First-principles data

With r2SCAN meta-GGA, we obtain for B-type O$_3$Sc$_2$ a modulus of elasticity in shear of 84.8 GPa, an E-modulus of 221 GPa, a Poisson's ratio ν of 0.31, a density of 4.14 g/cm^3, an inverse volume compressibility of 188 GPa and a Ranganathan–Ostoja-Starzewski anisotropy index of 0.94. In the lab, it shows a density of 4.163 g/cm³ (monoclinic). In the lab, O3Sc2 (Ia-3) shows a Young's modulus of 229 GPa (powder, sonic resonance), a Poisson's ratio of 0.288 (polycrystal, 99.8% dense, ultrasonic pulse-echo) and a bulk modulus of 154 GPa. In the lab, O3Sc2 (cubic, Ia-3) shows a shear modulus of 90 GPa (293 K).

Calculations on Ag$_2$SSe$_3$SnSr [P1] with r²SCAN + SOC yield a valence-band spin splitting of 0.00 meV, a conduction-band spin splitting of 0.00 meV and a SOC-induced spin-splitting parameter α (conduction band) of 0.12 eV Å.